{"compound": "CrAsO4", "space_group": "I41md", "method": "GGA-PBE", "density [g/cm³]": 5.33, "energy above competing phases [meV/atom]": 60, "cohesive energy [eV/atom]": 4.74, "states at Fermi level [per eV per atom]": 0.16}
{"compound": "MgCu2", "space_group": "Fd-3m", "method": "r²SCAN", "net magnetic moment [μB/atom]": 0.00}
{"compound": "RbClF2", "space_group": "P4/mmm", "method": "r2SCAN+rVV10", "volume [Å³/atom]": 21.3}
{"compound": "TiCoRuGa", "space_group": "F-43m", "method": "derived from r2SCAN and from the RPA on formation and cohesion (on PBE's orbitals)", "correction by the RPA to the formation energy [eV per atom]": -0.02}
{"compound": "NaV2O4", "space_group": "Ama2", "method": "r2SCAN+U", "largest atomic moment [μB]": 1.12, "magnetisation [T]": 0.00, "lead of parallel spins over the best other order [meV per magnetic atom]": -37}
{"compound": "CsTlF3", "space_group": "Fm-3m", "method": "r2SCAN+rVV10", "density [g/cm³]": 6.12, "energy above competing phases [meV/atom]": 6, "cohesive energy [eV/atom]": 3.63}
{"compound": "SrCaZn2Pb2", "space_group": "P3m1", "method": "r²SCAN", "shear modulus [GPa]": 28, "Young's modulus [GPa]": 69}
{"compound": "PdTa2Se6", "space_group": "C2/m", "method": "GGA-PBE", "volume [Å³/atom]": 25.8}
{"compound": "Ca2FeNbO6", "space_group": "R3", "method": "PBE+U", "net magnetic moment [μB/atom]": 0.00}
{"compound": "B20 RhSi", "method": "the RPA on formation and cohesion (on PBEsol's orbitals)", "formation energy by the RPA [eV per atom]": -0.76, "cohesive energy by the RPA [eV per atom]": 5.63, "expt.": "formation enthalpy = -122.17 kJ/mol"}
{"compound": "BaMn2O3", "space_group": "Immm", "method": "GGA-PBE", "formation energy [eV/atom]": -1.77}
{"compound": "LaEuFe2O6", "space_group": "Pmn21", "method": "HSE", "formation energy [eV/atom]": -2.56}
{"compound": "Ca2TiSnO6", "space_group": "R3", "method": "r2SCANh", "net magnetic moment [μB/atom]": 0.00}
{"compound": "PrMnO3", "space_group": "Pnma", "method": "r2SCAN+U", "volume [Å³/atom]": 12.1, "expt.": "volume = 12.01 Å³/atom (diffraction)"}
{"compound": "Ba2LaBiO6", "space_group": "R-3", "method": "HSE", "calculated band gap [eV]": 3.65, "expt.": "Ba2LaBiO6 (C2/m): band gap = 1.6 eV (optical absorption)"}
{"compound": "ScCr6Ge6", "space_group": "P6/mmm", "system": "without spin polarization", "method": "r²SCAN", "calculated band gap [eV]": 0.00}